| Crystal | Space group | System | experimental value | Functional | Remark | Result |
|---|---|---|---|---|---|---|
| SrAl2P2 | P6_3/mmc | - | - | DFT (r2SCAN) | - | mean electron effective mass 0.41 m_e |
| La3Y2LuO9 | P3m1 | -0.75% biaxial strain in the (10-10) plane | - | DFT (r2SCAN) | doubtful | hole mass (harmonic mean over directions) 4.390 m_e |
| RbPaF6 | Cmme | pressure: 5 GPa | - | r2SCAN+D3(BJ) | - | longest distance from F to its first shell of neighbours 2.618 Å; change in volume -19.04 % |
| RbLiZnS2 | I-4m2 | - | - | PBEsol0 | - | calculated smallest direct gap 4.394 eV |
| AgTiSnS4 | Imma | [001] axis strained uniaxially by -2% | - | DFT (PBEsol) | - | density of states within about 0.4 eV of the Fermi level 0.327 states/eV per atom; energy relative to the unstrained cell 1.439 meV/atom; uniaxial stress, positive in tension -1.058 GPa |
| Ti2Zr2CN3 | R-3m | - | - | PET-MAD-S 1.6 (machine-learned potential) | - | bulk modulus 249 GPa |
| Li3Cu3P2S8 | P1 | - | - | PET-OMat-S (machine-learned potential) | - | lowest optical phonon at the zone centre (negative if imaginary) 65.28 cm⁻¹ |
| ordered Mg0.25Zn0.75O | Pm | - | - | DFT (PBEsol) | - | shortest distance from O to its first shell of neighbours 1.960 Å; longest distance from O to its first shell of neighbours 1.991 Å |
| Rb2Cu2STe | Amm2 | -1.5% uniaxial strain along [010] | - | PET-MAD-S 1.6 (machine-learned potential) | - | volume 33.9 Å³/atom |
| LaSH | P-6m2 | - | - | SCAN+rVV10 | - | formation energy -1.86 eV/atom |
| C30H20 | P-1 | at 2 GPa | - | r2SCAN+D4 | doubtful: the cell isn't fully relaxed | hole mass (harmonic mean over directions) 5.593 m_e |
| Cu4In3Bi | Cm | - | - | r2SCAN+SOC | doubtful: it includes the strain energy of another functional's geometry | energy relative to the Pmm2 order -5.783 meV/atom |
| Pt3Pb3STe5 | Cm | - | - | DFT (r2SCAN) | - | mean distance from the Pt site to its 6 nearest neighbours 2.804 Å |
| TiS | P6_3/mmc | pressure: 3 GPa | - | PBEsol+DMFT | - | largest lasting moment of a d shell in the paramagnet 0.190 μB; largest instantaneous moment of a d shell 1.617 μB; mass enhancement of the quasiparticles 1.263 |
| YMnFeGe2 | I-4m2 | (001) biaxial strain, ε = +1.5% | - | DFT (PBEsol) | - | energy relative to the unstrained cell 3.621 meV/atom; mean in-plane stress, positive in tension 2.761 GPa |
| Ge3S2Te4 | P3m1 | at 4 GPa | - | vdW-DF3-opt2 | - | volume 22.7 Å³/atom |
| C14H4Se12 | P-1 | - | - | optB88-vdW | - | calculated band gap 0.80 eV |
| Rb3VCO8 | Cm | - | - | DFT (r2SCAN) | - | volume 16.6 Å³/atom |
| TiTaFeCo | F-43m | - | - | DFT (PBEsol) | - | elastic constant C12 164.7 GPa; elastic constant C44 69.19 GPa; largest spin moment on one atom 1.032 μB; Poisson's ratio (Hill average) 0.350; longitudinal speed of sound in a polycrystal 5.371 km/s; transverse speed of sound in a polycrystal 2.577 km/s |
| Li2Si3O7 | Pbcm | [100] axis strained uniaxially by -0.8% | unstrained Li2Si3O7 (Pbcm): volume 11.95 Å³/atom (298 K, diffraction) | PET-OMat-S (machine-learned potential) | - | volume 12.3 Å³/atom |
| ordered NiGe0.5Si0.5 | P4/nmm | (001) biaxial strain, ε = +3% | - | hybrid DFT (HSE06) | - | calculated band gap 0.00 eV |
| CuAgNi2Al2 | Amm2 | - | - | DFT (PBEsol) | - | volume 12.7 Å³/atom |
| Ta5WRu6 | Immm | - | - | r2SCAN+rVV10 | - | density of states within about 0.4 eV of the Fermi level 0.502 states/eV per atom |
| LiBGeS4 | I-4 | - | - | WC | doubtful: it includes the strain energy of another functional's geometry | formation energy -0.64 eV/atom |
| Ge2N2O | Cmc21 | +3.38% shear strain between [100] and [010] | Ge2N2O (phase not stated): refractive index 1.8 (film, GeO2 layer nitrided by long ammonia anneal) | HSE06+BSE | - | refractive index at 589 nm with excitons 2.087 |
| SrAgO2 | P4/mmm | - | - | DFT (PBEsol) | - | lowest optical phonon at the zone centre (negative if imaginary) 94.18 cm⁻¹ |
| MnLi2SiTe4 | I-42m | - | - | PET-OMat-S (machine-learned potential) | - | shear modulus (Hill average) 12.36 GPa; Young's modulus (Hill average) 32.36 GPa; elastic constant C11 42.45 GPa; elastic constant C12 26.62 GPa; elastic constant C13 20.70 GPa; elastic constant C33 35.62 GPa |
| Ru5CoPd3Pt | Pmm2 | - | - | MACE-MPA-0 (machine-learned potential) | - | shear modulus (Hill average) 118.5 GPa; Young's modulus (Hill average) 305.9 GPa; Poisson's ratio (Hill average) 0.291; longitudinal speed of sound in a polycrystal 5.632 km/s; transverse speed of sound in a polycrystal 3.057 km/s; elastic Debye temperature 420.1 K |
| LiTaO3 | Pnma | pressure: 3 GPa | LiTaO3 (R3c) at ambient pressure: band gap 4.7 eV | hybrid DFT (HSE06) | - | calculated band gap 4.35 eV |
| C2H6S6 | P21/c | - | - | DFT-LDA | doubtful: it includes the strain energy of another functional's geometry | formation energy -0.03 eV/atom |
| PbZnSe2 | P4/mmm | - | - | PBEsol+D3(BJ) | - | density of states within about 0.2 eV of the Fermi level 0.216 states/eV per atom; mean Fermi velocity 7.010 10⁵ m/s |
| CaIr2In2 | P2_1/m | - | - | DFT-LDA | - | density of states within about 0.2 eV of the Fermi level 0.473 states/eV per atom |